crystal & symmetry & theory & result & measured \\
\hline
InTl2Na3I6 & No. 12 & r2SCAN+rVV10 & theoretical least direct gap 2.81 eV; theoretical band gap with spin-orbit coupling 2.36 eV & - \\
NH3BH3 & Cmc21 & DFT-HSE06 & theoretical least direct gap 7.68 eV; theoretical band gap with spin-orbit coupling 7.43 eV & - \\
BaSiO3 & No. 19 & GW (G₀W₀@r2SCAN) & theoretical least direct gap 7.68 eV; quasiparticle weight at valence top 0.79; quasiparticle weight at conduction bottom 0.87; theoretical band gap with spin-orbit coupling 7.57 eV; theoretical least direct gap with spin-orbit coupling 7.68 eV & - \\
EuBaLiO3 & No. 63 & DFT-HSE06 & theoretical least direct gap 3.60 eV & - \\
Li3Ce2NpS6 & C2/m & DFT-HSE06 & theoretical least direct gap 2.04 eV & - \\
HgMn(SeCN)4 & I-4 & DFT-HSE06 & theoretical least direct gap 3.46 eV; theoretical band gap with spin-orbit coupling 3.19 eV & - \\
SnTiSr2O6 & No. 12 & DFT-HSE06 & theoretical least direct gap 4.69 eV; theoretical band gap with spin-orbit coupling 4.69 eV; theoretical least direct gap with spin-orbit coupling 4.69 eV & - \\
CuSeO4·5H2O & No. 2 & DFT-HSE06 & theoretical least direct gap 4.66 eV & - \\
Li4FeRhO6 & C2 & DFT-HSE06 & theoretical least direct gap 0.78 eV & - \\
NbSe2Br2 & C2/m & DFT-HSE06 & theoretical least direct gap 1.78 eV; theoretical band gap with spin-orbit coupling 1.73 eV & - \\
ordered Ga0.25Al0.75N & No. 6 & DFT-HSE06 & theoretical least direct gap 4.93 eV; theoretical band gap with spin-orbit coupling 4.92 eV & Ga0.25Al0.75N (alloy, wurtzite, P63mc): band gap 5.25 eV (film, 300 K, deep-UV photoluminescence) \\
ZrNAt & No. 59 & r2SCAN+rVV10 & theoretical least direct gap 1.09 eV; theoretical band gap with spin-orbit coupling 0.54 eV; theoretical least direct gap with spin-orbit coupling 0.54 eV & - \\
TiZnSiO5 & No. 9 & DFT-HSE06 & theoretical least direct gap 4.83 eV; theoretical band gap with spin-orbit coupling 4.80 eV & - \\
UKCsF6 & No. 149 & DFT-HSE06 & theoretical least direct gap 3.59 eV & - \\
PtFr2Cl6 & No. 225 & DFT-HSE06 & theoretical least direct gap 3.38 eV; theoretical band gap with spin-orbit coupling 3.20 eV; theoretical least direct gap with spin-orbit coupling 3.20 eV & - \\
Ni4RaO8 & No. 166 & DFT-HSE06 & theoretical least direct gap 1.58 eV; theoretical band gap with spin-orbit coupling 1.56 eV & - \\
Na2Ca(CO3)2 & R-3 & DFT-HSE06 & theoretical least direct gap 6.92 eV; theoretical band gap with spin-orbit coupling 6.63 eV & - \\
Nb4Na2O11 & No. 9 & DFT-HSE06 & theoretical least direct gap 4.44 eV; theoretical band gap with spin-orbit coupling 4.25 eV & Nb4Na2O11 (C2/c): band gap 3.6 eV (powder) \\
NpCsBr6 & No. 15 & r2SCAN+rVV10 & theoretical least direct gap 0.81 eV; theoretical band gap with spin-orbit coupling 0.71 eV & - \\
Cd2RaSb2 & No. 164 & DFT-HSE06 & theoretical least direct gap 0.51 eV; theoretical band gap with spin-orbit coupling 0.24 eV; theoretical least direct gap with spin-orbit coupling 0.28 eV & - \\
SnZn2GeP4 & No. 82 & DFT-HSE06 & theoretical least direct gap 2.02 eV; theoretical band gap with spin-orbit coupling 1.85 eV; theoretical least direct gap with spin-orbit coupling 1.98 eV & - \\
TiK2Cs2O4 & No. 121 & DFT-HSE06 & theoretical least direct gap 4.27 eV; theoretical band gap with spin-orbit coupling 4.27 eV & - \\
Tl3Sc3NpSe8 & R-3m & DFT-HSE06 & theoretical least direct gap 1.23 eV & - \\
Na2(NH3)3BC3N3 & No. 36 & DFT-HSE06 & theoretical least direct gap 3.25 eV; theoretical band gap with spin-orbit coupling 3.25 eV & - \\